Calculated properties

DFT-PBE run on WTeO6 in R-3, (0001)-plane biaxial strain: +2% finished: εzz (z normal to the (0001) plane) = -0.883 %
DFT-HSE06 run on 1T-HfS2 in P-3m1 finished: computed band-gap energy = 1.6 eV [measured: band gap = 2.02 eV (300 K, transmittance and thermoreflectance)]
DFT-PBEsol run on PtNi4Si10 in R-3m finished: density of states N(E) averaged over approximately EF ± 0.4 eV = 0.288 states/eV per atom
DFT-PBEsol run on Si5C in P3m1, using the Ge5C cell parameters finished: density of states N(E) averaged over approximately EF ± 0.2 eV = 0.071 states/eV per atom
DFT-PBE run on HfV2WN2 in P4mm finished: density of states N(E) averaged over approximately EF ± 0.2 eV = 0.539 states/eV per atom
DFT-PBEsol run on BiTeCl, free-standing 2D crystal, uniaxial strain εxx = -1.6%, x ∥ shortest lattice vector (remark: without LO-TO splitting) finished: maximum zone-center phonon frequency (no LO-TO splitting) = 195 1/cm
PBE+D3(BJ) run on WMoTe4 in P-6m2 (remark: doubtful) finished: low-frequency dielectric constant = 19
PBE+U run on GdFe4Al8 in I4/mmm, (001)-plane biaxial strain: -2.4% finished: magnetic moment per atom = 0.9 μB/atom
DFT (LDA) run on MnAu in Pm-3m (remark: not the ground state) finished: volume per atom = 15 Å^3/atom
DFT-PBE run on MnCoPdNi in Pmmm, (100)-plane biaxial strain: -2% finished: magnetic moment per atom = 1.5 μB/atom
DFT-PBEsol run on Cd4TeSSe2 in P3m1, (0001)-plane biaxial strain: +3% finished: εzz (z normal to the (0001) plane) = -2.758 %
DFT-PBEsol run on Hf2SnO6 in P-3m1 finished: directionally averaged hole effective mass (harmonic mean) = 1.001 m₀
PET-OMat-S (machine-learned potential) run on Fe3Pb in Fm-3m finished: volume per atom = 15 Å^3/atom
SCAN run on ilmenite-type MnTiO3 finished: directionally averaged hole effective mass (harmonic mean) = 2.558 m₀, max. atomic spin moment ms = 4.405 Bohr magnetons [measured: ordered moment = 4.529 μB (for Mn, 5 K, neutron powder diffraction)]
DFT (LDA) run on rock-salt SnS in Fm-3m finished: volume per atom = 23 Å^3/atom [measured: volume = 24.39 Å³/atom (diffraction)]
HSE06@PBE run on dolomite-type SrB2SnO6, (0001)-plane biaxial strain: +1% finished: computed band-gap energy = 5.3 eV
DFT-PBEsol run on CuO in P4_2/mmc finished: a = 2.906 Å, c lattice constant = 5.123 Å, density ρ = 6.106 g/cm^3, avg. NN distance rNN = 1.937 Å, minimum nearest-neighbour distance for Cu = 1.937 Å [measured: CuO (monoclinic, C2/c): density = 6.45 g/cm³ (293 K)]
DFT (LDA) run on Pt3TeS2Se3, free-standing 2D crystal, ε_biax = +2% in plane finished: computed minimum vertical band gap = 1.341 eV
SevenNet-0 (machine-learned potential) run on TiNbCSi in R3m, P = 6 GPa finished: volume per atom = 13 Å^3/atom
DFT-r2SCAN run on Hg5SSe2Te2 in Imm2, using the Cd5SSe2Te2 cell parameters finished: computed band-gap energy = 0.0 eV
MACE-MPA-0 (machine-learned potential) run on Sr2NbAuO6 in Fm-3m finished: volume per atom = 14 Å^3/atom
DFT (LDA) run on MgZn2SSe2 in P3m1 finished: volume per atom = 22 Å^3/atom
RPBE+U+SOC run on ZnTe in F-43m finished: computed band-gap energy = 1.1 eV [measured: band gap = 2.26 eV]
PET-OMAD-S (machine-learned potential) run on Mg2Cd2S3Se in Cmmm, (010)-plane biaxial strain: +2% finished: energy difference ΔE with respect to the unstrained lattice = 6.563 meV per atom, average in-plane stress (tensile positive) = 2.594 GPa